Computed values

Formula  Symmetry  System  Theory  Remark  Result  experimental value
N2 O1 Si1 Zr1  Cc  -  PBE  -  volume 15.7 Å³/atom  -
defect chalcopyrite HgAl$_2$Te$_4$  -  pressure: 1 GPa  PBEsol  -  electron effective mass 0.26 m_e  -
Gd1 Ge2 Ir1 Rh2  Imma  -  PBE+U  -  lattice constant a 7.520 Å; lattice constant b 9.808 Å; lattice constant c 5.634 Å  -
O8 Ti3 Zr1  P2  pressure: 5 GPa  PBEsol  -  lattice constant a 4.647 Å; lattice constant b 5.462 Å; lattice constant c 4.919 Å; density 4.828 g/cm³; mean distance to the nearest neighbour 1.878 Å; shortest distance from Zr to its first shell of neighbours 2.000 Å  -
titanium orthosilicate  Cmmm  under biaxial strain of +1.5% in the (010) plane, other dimensions fixed  PBE0  -  theoretical band gap 3.42 eV  -
FeCo7  P4/mmm  -1.5% uniaxial strain along [100], other dimensions held  vdW-DF-C09  -  density of states within about 0.2 eV of the Fermi level 1.177 states/eV per atom; spin polarisation near the Fermi level -53.46 %; largest spin moment on one atom 2.516 μB  -
Co3 Cu3 Ni4  P3m1  biaxial ε$_∥$ = -2%, (0001) plane  EAM (force field)  -  volume 11.0 Å³/atom  -
Mo3 N2  R$\bar{3}$m  -  PET-MAD-S 1.6 (machine-learned potential)  -  volume 11.2 Å³/atom  -
Br1 Hg2 I1  I4mm  biaxial ε$_∥$ = +2%, (110) plane  PBEsol  -  lowest optical phonon at the zone centre (negative if imaginary) 20.70 cm⁻¹; mean electronic relative permittivity 7.565; long-wavelength refractive index (mean over directions) 2.750  -
fluorite-type PtGa$_2$  -  -  PET-MAD-S 1.6 (machine-learned potential)  -  shear modulus (Hill average) 9.05 GPa; Young's modulus (Hill average) 26.41 GPa; elastic constant C11 123.7 GPa; elastic constant C12 101.6 GPa; elastic constant C44 7.91 GPa  -
Co1 Fe2 Mn1  Imm2  -  LDA  doubtful  density of states within about 0.2 eV of the Fermi level 1.378 states/eV per atom; mean Fermi velocity 2.837 10⁵ m/s  -
Mo2S3Se  P-3m1  -  optB86b-vdW  -  theoretical smallest direct gap 0.942 eV  -
TiTaSiGe  Pmmm  -1% biaxial strain in the (001) plane  PBEsol  -  volume 15.3 Å³/atom  -
Al3 N7 Sc4  R$\bar{3}$m  biaxial ε$_∥$ = +1%, (0001) plane  r2SCAN  -  lattice constant a 3.088 Å; lattice constant c 52.12 Å; density 4.152 g/cm³; mean distance to the nearest neighbour 2.156 Å; shortest distance from Al to its first shell of neighbours 2.105 Å; longest distance from Al to its first shell of neighbours 2.125 Å  -
MoReSe4  P-6m2  -  PBE+D3(BJ)  -  formation energy -0.39 eV/atom  -
39R-silicon carbide  -  uniaxial [0001] strain of +1.5%  PBEsol  -  mean transverse strain -0.132 %  -
ZrNbC2  R-3m  -  r2SCAN  doubtful: it includes the strain energy of another functional's geometry  formation energy -0.90 eV/atom  -
B1 Ga1 N1 Sb1  P$\bar{6}$m2  at the lattice parameters of AlBNSb  PBE+D3(BJ)  -  lowest optical phonon at the zone centre (negative if imaginary) -255.7 cm⁻¹  -
H4 K1 N2 Na1  Pm  -  LDA  without LO-TO splitting  highest zone-center phonon 3345 cm-1  -
Al4 Ti3 W9  C2  -  MACE-MPA-0 (machine-learned potential)  -  bulk modulus 228 GPa  -
F6 Li1 Mo1 Rb2  Fm$\bar{3}$m  at the lattice parameters of Cs$_2$LiMoF$_6$  HSE06@PBE  -  theoretical band gap 4.29 eV  -
S1 Se1 Te2 Zn4  Pmm2  -  r2SCAN  -  volume 24.7 Å³/atom  -
manganese metagermanate  R3c  pressure: 2.5 GPa  PET-OMat-S (machine-learned potential)  not the ground state  volume 10.2 Å³/atom  MnGeO3 (Pbca) at ambient pressure: volume = 12.20 Å³/atom (diffraction)
Cr1 Ge3 La1  P6$_3$/mmc  biaxial ε$_∥$ = +1.5%, (10$\bar{1}$0) plane  PET-OMat-S (machine-learned potential)  -  volume 19.7 Å³/atom  unstrained Cr1 Ge3 La1 (P63/mmc): volume = 19.20 Å³/atom (295 K, diffraction)